Simulation summary

## vacancy-ordered double perovskite Rb2SnCl6 (Fm-3m), +1.5% uniaxial strain along [110]
r²SCAN results
volume per atom: 29.5 Å³/atom
experiment: unstrained Rb2SnCl6 (Fm-3m): volume 28.94 Å³/atom (diffraction)

## MgCuO2 (P3m1, no. 156)
MACE-MPA-0 (machine-learned potential) results
volume per atom: 12.0 Å³/atom

## TaW2CN2 (P3m1), at 2 GPa
PBEsol results
volume per atom: 12.2 Å³/atom

## tetragonal perovskite CsAgF3
PET-MAD-S 1.6 (machine-learned potential) results
volume per atom: 17.4 Å³/atom
experiment: volume 17.94 Å³/atom (diffraction)

## sigma-Ta2Al (P42/mnm), +0.5% uniaxial strain along [110]
MACE-MPA-0 (machine-learned potential) results
volume per atom: 17.2 Å³/atom

## yuanjiangite (AuSn)
PW91 results
volume per atom: 24.0 Å³/atom
experiment: volume 22.35 Å³/atom (diffraction)

## HfVO4 (Cmmm, no. 65), +0.8% uniaxial strain along [100]
SevenNet-0 (machine-learned potential) results
volume per atom: 11.6 Å³/atom

## V2CoNiSi8 (R3m, no. 160)
rev-vdW-DF2 results
volume per atom: 14.1 Å³/atom

## NaLi2F3 (I4/mmm, no. 139), +1% uniaxial strain along [001]
PBE results
volume per atom: 10.2 Å³/atom

## Cu2InScO4 (P-31m, no. 162), +3% uniaxial strain along [0001]
PBE results
volume per atom: 13.8 Å³/atom

## Al6PAs3Sb2 (Pmm2), +1.2% uniaxial strain along [010]
LDA results
volume per atom: 24.1 Å³/atom

## FeAg3 (Pm-3m, no. 221)
PET-OMat-S (machine-learned potential) results
remark: not the ground state
volume per atom: 16.7 Å³/atom

## ZrSiN2 (P4/mmm)
PBE results
volume per atom: 11.5 Å³/atom

## SnSi2O6 (C222, no. 21), +2.4% uniaxial strain along [010]
MACE-MPA-0 (machine-learned potential) results
volume per atom: 16.6 Å³/atom

## LiCd5O3F5 (R3m), +0.5% biaxial strain in the (0001) plane
PBEsol results
volume per atom: 15.0 Å³/atom

## CSi2 (Imm2, no. 44)
GFN1-xTB (tight binding) results
volume per atom: 14.3 Å³/atom

## RuNbN (P3m1, no. 156)
PBE results
volume per atom: 12.9 Å³/atom

## LiCl (P63mc)
PBE results
volume per atom: 21.1 Å³/atom
experiment: LiCl (Fm-3m): volume 17.00 Å³/atom (diffraction)

## α-MoB2 (P6/mmm, no. 191), -1% biaxial strain in the (0001) plane
r²SCAN results
volume per atom: 8.7 Å³/atom
experiment: unstrained MoB2 (P6/mmm): volume 8.36 Å³/atom (diffraction)

## α-cristobalite SiO2 (P41212, no. 92), +1% biaxial strain in the (100) plane
non-SCC DFTB (tight binding) results
volume per atom: 13.8 Å³/atom
experiment: unstrained SiO2 (P41212): volume 14.40 Å³/atom (338 K, diffraction)

## Fe3NiCr8O16 (P1, no. 1)
PBE+U results
volume per atom: 11.1 Å³/atom

## Hf2Ni (I4/mcm, no. 140)
PET-OMat-S (machine-learned potential) results
volume per atom: 17.8 Å³/atom
experiment: volume 17.95 Å³/atom (diffraction)

## Sr2PbTiO6 (P4/mmm, no. 123)
PBEsol results
volume per atom: 13.5 Å³/atom

## L12 AuAg3 (Pm-3m, no. 221)
PET-OMAD-S (machine-learned potential) results
volume per atom: 16.6 Å³/atom

## Pb2InNbO6 (Amm2, no. 38)
PBEsol results
volume per atom: 14.3 Å³/atom

## ordered Mg0.5Cd0.5Ga2O4 (F-43m, no. 216)
SevenNet-0+D3(BJ) (machine-learned potential) results
volume per atom: 11.2 Å³/atom

## BeZnSeTe (P3m1, no. 156)
PET-MAD-S 1.6 (machine-learned potential) results
volume per atom: 22.9 Å³/atom

## PbZnSSe (P-6m2, no. 187)
rev-vdW-DF2 results
volume per atom: 29.4 Å³/atom

## Pb2HfSnO6 (I4mm, no. 107)
SevenNet-0 (machine-learned potential) results
volume per atom: 14.3 Å³/atom

## LiCo2BiO4 (P4/nmm)
PBE+U results
volume per atom: 13.4 Å³/atom

## ordered K0.5Li0.5NbO3 (R3m, no. 160), R3m order with 40% unlike pairs
SevenNet-l3i5 (machine-learned potential) results
volume per atom: 16.6 Å³/atom

## ordered Ta2Mo0.5W0.5Co (P4/mmm, no. 123)
PBE results
volume per atom: 15.8 Å³/atom